Compound; Space group; experiment; Theory; Atomic volume [Å^3/atom]
C₁₀H₂₂O₂; P2₁/c; -; r²SCAN+rVV10; 7.1
CoZr₆Br₁₅; Im3̄m; -; r²SCAN+rVV10; 27.6
HfZr₂Rh₂PdAl₃; Amm2; -; DFT (r2SCAN); 17.2
Zr₄C₂SbAs; P6̄m2; -; DFT (r2SCAN); 17.2
Sr2PdCuAl4; Amm2; -; DFT (r2SCAN); 22.1
RaSeO3; P21/m; -; DFT (r2SCAN); 18.8
SrCaCuAu; Amm2; -; DFT (r2SCAN); 26.7
Sc(NH₃)(NH₂)F₂; P2₁/c; -; r²SCAN+rVV10; 8.8
C₁₄H₁₀N₂; P2₁/c; volume 9.51 Å³/atom (296 K, diffraction); r²SCAN+rVV10; 8.9
CaNi4O6; Cmcm; -; r²SCAN+U; 9.8
CuPO₃; Pbcm; -; r²SCAN+rVV10; 12.7
C₁₃H₈AuN₃S₂; C2; -; r²SCAN+rVV10; 11.9
LaMgAl; Imma; -; DFT (r2SCAN); 24.8
C₁₆H₁₆Cl₂N₄; P1̄; -; r²SCAN+rVV10; 10.2
Li₄Sn₃S₈; R3̄m; -; DFT (r2SCAN); 20.3
BaEuAg₂S₂F₂; P4mm; -; DFT (r2SCAN); 19.7
GdGaI; P-3m1; -; r²SCAN+rVV10; 29.1
La8PtSn2; C2/m; -; DFT (r2SCAN); 32.7
Ba₁₁P₁₀; Immm; -; r²SCAN+rVV10; 30.9
TaPtAl; I4mm; -; DFT (r2SCAN); 15.5
PdGeTeS2; C2/m; -; r²SCAN+rVV10; 24.2
LiPbPuO₅; C2/c; -; r²SCAN+U; 15.2
Ti₆IrIn; Pm3̄; -; DFT (r2SCAN); 16.7
La₃MgAl₂; P3̄m1; -; DFT (r2SCAN); 28.8
Rb5Li6B11O22; C2; volume 12.34 Å³/atom (153 K, diffraction); DFT (r2SCAN); 12.4
Rb₃Sr₂CeO₆; C2/m; -; DFT (r2SCAN); 19.0
Y3PtAl5; P-62m; -; DFT (r2SCAN); 20.6
Sr₂Ni₉Ga; Cmmm; -; DFT (r2SCAN); 14.4
BaSrPdF₆; Aea2; -; DFT (r2SCAN); 16.9
TiCuGeSi; P4/nmm; -; DFT (r2SCAN); 14.2
La₂IrInC; P4/mmm; -; DFT (r2SCAN); 23.5
Mg₄Pd₂CuAg; R3̄m; -; DFT (r2SCAN); 16.2